DFT results

Crystal & Symmetry & experiment & Theory & Mean atomic volume [Å3/atom] \\
\hline
Nb$_2$O$_5$ (diniobium pentoxide) & Pbam, #55 & Nb2O5 (C2/c): volume = 11.91 Å³/atom (diffraction) & DFT-PBE & 18 \\